Compound & Symmetry & Case & Theory & Cell volume per atom [Å3/atom] & observed \\
\hline
BaPdO₃ & P6₃/mmc & - & LDA & 14 & - \\
Cs₂KWF₆ & Fm3̄m & - & r²SCAN & 19 & - \\
ZrAlSe & P4/nmm & - & SCAN+rVV10 & 20 & - \\
YW₅ & P2/m & - & GGA-PBEsol & 17 & - \\
Rb₂LiIrBr₆ & P3̄m1 & +2.4% (112̄0) biaxial strain & GGA-PBEsol & 31 & - \\
lithium aluminum disulfide & I4̄2d & - & PET-MAD-S 1.6+D3(BJ) (machine-learned potential) & 19 & - \\
Cd4S2SeTe & R3m & +1.5% uniaxial strain along [1-100] & vdW-DF-cx & 28 & - \\
W2SnS5Te & Cm & - & optPBE-vdW & 23 & - \\
Sc₂Ni₂Sn & Cmmm & - & HSE & 17 & Sc2Ni2Sn (P4/mbm): volume 17.00 Å³/atom (diffraction) \\
beta-zinc molybdenum oxide & - & uniaxial strain ∥ [001]: +1.5% & LC-ωPBE & 11 & unstrained ZnMoO4 (P-1): volume 14.27 Å³/atom (diffraction) \\
chalcopyrite CuAlS2 & I-42d & at 8 GPa & GGA-PBEsol & 17 & CuAlS2 (I-42d) at ambient pressure: volume 18.38 Å³/atom (diffraction) \\
NaZn₂GaO₄ & I4̄2m & -1% (110) biaxial strain & CHGNet 0.3.0 (machine-learned potential) & 13 & - \\
MgZnO₂ & P4̄m2 & - & GGA-PBEsol & 12 & - \\
Sc₄OSe₃ & Cmmm & - & r²SCAN+D3(BJ) & 18 & - \\
SrAg2GaSn & Imm2 & - & GGA-PBEsol & 23 & - \\
Zr2TiNb6 & Fmmm & at 9 GPa & PET-MAD-S 1.6 (machine-learned potential) & 18 & - \\
HfZr₂N & C2 & uniaxial strain ∥ [100]: +0.5% & HSE & 18 & - \\
IrGe₂ & P6/mmm & - & r²SCAN & 16 & - \\
molybdic anhydride & Cc & - & HISS & 14 & MoO3 (Pnma): volume 12.69 Å³/atom (diffraction) \\
TiPt₂SSe₅ & P3m1 & - & rVV10 & 22 & - \\
WCo2 & Immm & - & rev-vdW-DF2 & 12 & - \\
Na₃H₂At & I4/mmm & - & r²SCAN+D3(BJ) & 20 & - \\
ScAuGe & F4̄3m & uniaxial strain ∥ [111]: -1.6% & r²SCAN & 20 & unstrained ScAuGe (P63mc): volume 18.34 Å³/atom (diffraction) \\
Zr₂CoAl₈ & P4/mmm & - & OFR2 & 16 & - \\